Within BEEF-vdW, Al1 Mg2 Ni2 in Immm (shear strain of +2.25% between the [001] and [100] directions) is found to have a density of states within about 0.2 eV of the Fermi level of 0.456 states/eV per atom, an energy relative to the unstrained cell of 0.992 meV/atom and a shear stress of 0.917 GPa.
C₄H₅N₃O₂ in P1 (ε = +2% along [010], all other strain components zero) was studied in DD-r2SCANH, where its calculated band gap equals 5.13 eV.
Hf2 Rh1 V3 in R3̄m ((0001) in-plane biaxial strain of -0.5%) was studied in PET-OMAD-S (machine-learned potential), where its volume equals 15.7 Å³/atom.
Within DFT-PBEsol, MoFeCo4Al2 in R-3m (remark: doubtful: two programs disagree under PBEsol) is found to have a spin polarisation near the Fermi level of 23.78 %.
Within DSH, C6H16O14 in P-1 (at 4 GPa) is found to have a calculated band gap of 9.41 eV.
Mo3 Re1 S6 Te2 in Cm was studied in r2SCAN+D3(BJ), where its volume equals 19.8 Å³/atom.
Within SOGGA, Cu4 Ni1 Zn2 in R3m is found to have a density of states within about 0.2 eV of the Fermi level of 0.441 states/eV per atom.
Within DFT-r2SCAN, Ga1 Na1 O8 W2 in P3̄m1 is found to have a calculated band gap of 5.01 eV.
GeS₂-II was studied in DFT-r2SCAN, where its bulk modulus equals 24 GPa. As measured, GeS2 (amorphous) has a bulk modulus of 13.5 GPa.
B2 CoFe in Pm3̄m (uniaxial strain ε = +1.6% along [001]) was studied in DFT-r2SCAN, where its volume equals 11.5 Å³/atom. Measurements on unstrained CoFe (Pm-3m) find a volume of 11.66 Å³/atom (diffraction).
CdSn2S3 in Cmmm was studied in DFT-HSE06 (remark: doubtful: it includes the strain energy of another functional's geometry), where its formation energy equals -0.39 eV/atom.
Re1 Sn4 Ta3 W4 in Amm2 was studied in DFT-r2SCAN, where its volume equals 19.4 Å³/atom.